Calculated properties

α-quartz-type GaAsO4 [P3121]
functional: HSEsol
calculated least direct gap: 5.60 eV

trigonal Li2ZrF6
functional: r2SCANh
calculated least direct gap: 8.75 eV

Na2CdGe2S6 [Cc]
functional: r2SCAN
calculated least direct gap: 2.74 eV

CsCl-type CsI [Pm-3m]
functional: optB86b-vdW
calculated least direct gap: 4.02 eV
measured: band gap = 6.2 eV

eulytine (Bi4Si3O12)
functional: BLYP
calculated least direct gap: 3.95 eV
measured: optical gap = 4.35 eV (single crystal, transmission cut-off wavelength)

scheelite SrWO4
functional: r2SCAN+rVV10
calculated least direct gap: 4.94 eV

paratellurite (TeO2), at the r2SCAN geometry
functional: LAK
calculated least direct gap: 3.69 eV
measured: smallest direct gap = 3.79 eV (alpha-TeO2 (paratellurite), powder, diffuse reflectance spectroscopy)

brown phase BaNd2CuO5
functional: revPBE
remark: 4f levels left out
calculated least direct gap: 0.99 eV

Rb2In2(Te4O10)(TeO3)2 [P-1]
functional: r2SCAN
calculated least direct gap: 3.58 eV

Sr3Cu2Sc2O5S2 [I4/mmm], at the r2SCAN geometry
functional: HSE06 with spin-orbit coupling
calculated least direct gap: 3.09 eV
measured: optical gap = 3.1 eV (polycrystal, direct, bulk sample)

CsLu7S11 [Cmce], lattice parameters and atomic positions from r2SCAN+rVV10
functional: LC-ωPBE
calculated least direct gap: 7.68 eV

rutile SnO2 [P42/mnm]
functional: HSE06, corrected for spin-orbit coupling
calculated least direct gap: 2.94 eV
measured: band gap = 3.8 eV (rutile, powder, UV-vis-NIR diffuse reflectance)

stannite Cu2ZnGeSe4 [I-42m], structure from HSE06 relaxation
functional: DD-r2SCANH with spin-orbit coupling
calculated least direct gap: 0.57 eV
measured: Cu2ZnGeSe4 (I-4): band gap = 1.38 eV (powder, diffuse reflectance)

triclinic TlSbS2
functional: optB86b-vdW
calculated least direct gap: 1.18 eV
measured: smallest direct gap = 1.69 eV (300 K, reflectivity)

Tl2TeBr6 [P4/mnc], lattice parameters and atomic positions from r2SCAN+rVV10
functional: G0W0@PBE
calculated least direct gap: 3.35 eV
measured: optical gap = 2.06 eV (optical)

SeCl4 [C2/c]
functional: HSE06+D3
calculated least direct gap: 3.94 eV

half-Heusler LiCdP [F-43m], at the r2SCAN geometry
functional: QSGW
calculated least direct gap: 1.65 eV
measured: band gap = 1.3 eV (half-Heusler)

Ba8Sn4S15 [Pca21], lattice parameters and atomic positions from r2SCAN+rVV10
functional: PBE0
calculated least direct gap: 3.55 eV
measured: band gap = 2.31 eV (orthorhombic)

Tl2Te [C2/c]
functional: HSE06
calculated least direct gap: 0.99 eV

olivine Cd2GeO4, at the r2SCAN geometry
functional: DD-r2SCANH with spin-orbit coupling
calculated least direct gap: 3.97 eV

orthorhombic ZnAs
functional: optB88-vdW
calculated least direct gap: 0.57 eV

BaNiF4 [Cmc21]
functional: HSEsol
calculated least direct gap: 5.99 eV

KBaB5O9 [P21/c], on the r2SCAN structure
functional: HSE06
calculated least direct gap: 6.82 eV

Ba3Bi2TeO9 [P-3c1]
functional: vdW-DF3-opt2
calculated least direct gap: 2.18 eV